Cs2SCl6 (Fm-3m, #225)
functional: mBEEF
directionally averaged hole effective mass (harmonic mean): 3.367 m₀

LaCoZn (P-6m2, #187)
functional: PET-OMat-S (machine-learned potential)
volume: 21 Å³/atom

CsClF6 (R-3, #148)
functional: vdW-DF3-opt1
volume: 16 Å³/atom

MnCo5 (P-62m, #189)
functional: r2SCAN
remark: doubtful
elastic stiffness c11: -204.6 GPa
elastic stiffness c12: 710.2 GPa
elastic stiffness c13: 100.5 GPa
elastic stiffness c33: 325.6 GPa
elastic stiffness c44: 30.90 GPa

Na2In3Br2Cl3 (Cm, #8)
functional: PET-MAD-S 1.6 (machine-learned potential)
maximum phonon frequency at Γ (simulation cell): 199.0 cm⁻¹
mixing energy relative to Na2In3Br5 and Na2In3Cl5 in the C2/m structure: 3.261 meV/atom

GeSe (Cmcm, #63)
functional: vdW-DF-C09
calculated electronic band gap: 0.0 eV
observed: GeSe (Pnma): band gap 1.08 eV (powder, optical reflectance)

Ga4As3Sb (I-42m, #121)
functional: HSE06
calculated electronic band gap: 1.0 eV
observed: GaAs0.75Sb0.25 (alloy, F-43m): band gap 1.08 eV (film, 300 K, photoemission)

ThNCl (P4/nmm, #129)
functional: PBEsol
low-frequency dielectric constant: 23

PtRhCuAl (P4_2/mmc, #131)
functional: PBEsol
bulk modulus K: 219 GPa

CaTaO3 (P4/mbm, #127)
functional: LDA
bulk modulus K: 195 GPa

RbMgBiCl6 (P312, #149)
functional: r2SCAN
volume: 32 Å³/atom

NaTl-type LiAl
functional: r2SCAN+D3(BJ)-ATM
DOS within ~0.2 eV of EF: 0.153 states/eV per atom
average Fermi velocity: 5.206 10⁵ m/s
free-carrier plasma energy averaged over all directions: 2.494 eV
mean ρ0 × λ over crystal directions: 42.59 10⁻¹⁶ Ω m²

Na2SeI4 (I4/mmm, #139)
functional: r2SCAN
frequency of the lowest Γ-point optical mode (negative values denote imaginary frequencies): -44.74 cm⁻¹
average electronic part of the relative permittivity: 4.778
long-wavelength refractive index n∞ averaged over polarisation directions: 2.186

AuCu4In2Sn (Pmm2, #25)
functional: r2SCAN+SOC
remark: doubtful: it includes the strain energy of another functional's geometry
formation energy per atom: 0.0 eV atom⁻¹

Al6PAs3Sb2 (P3m1)
functional: PBEsol
directionally averaged hole effective mass (harmonic mean): 0.268 m₀
G_VRH: 34.73 GPa
E_Hill: 88.63 GPa
elastic stiffness c11: 116.6 GPa
elastic stiffness c12: 44.81 GPa

SrIrRhB2 (I-4m2)
functional: PBEsol
DOS within ~0.2 eV of EF: 0.146 states/eV per atom
G_VRH: 71.73 GPa
E_Hill: 174.7 GPa
elastic stiffness c11: 293.6 GPa
elastic stiffness c12: 106.8 GPa
elastic stiffness c13: 28.33 GPa

Zr5TiZn2In4 (I4/mmm, #139)
functional: PBEsol
volume: 20 Å³/atom

GeSe2 (I-42d, #122), (110) plane strained biaxially by -1.5%
functional: PBEsol
volume: 26 Å³/atom

FeRhNi4 (Amm2)
functional: MACE-MPA-0 (machine-learned potential)
formation energy per atom: 0.0 eV atom⁻¹

HgZn5S4Te2 (R3, #146), shear strain of +4.5% between the [11-20] and [0001] directions
functional: MS0
calculated electronic band gap: 0.9 eV

CaSiTeO6 (P-6c2), +3% uniaxial strain along [0001]
functional: r2SCAN
frequency of the lowest Γ-point optical mode (negative values denote imaginary frequencies): 58.10 cm⁻¹
average electronic part of the relative permittivity: 3.159
long-wavelength refractive index n∞ averaged over polarisation directions: 1.777
optical anisotropy Δn (ne − no): -0.140

Nb2V3Al (R-3m, #166)
functional: vdW-DF3-opt2
DOS within ~0.2 eV of EF: 1.030 states/eV per atom

KRhSe2 (R3m)
functional: mBEEF
calculated direct band gap: 1.545 eV

Ta2Cu (I4/mcm, #140)
functional: PET-OMat-S (machine-learned potential)
formation energy per atom: 0.1 eV atom⁻¹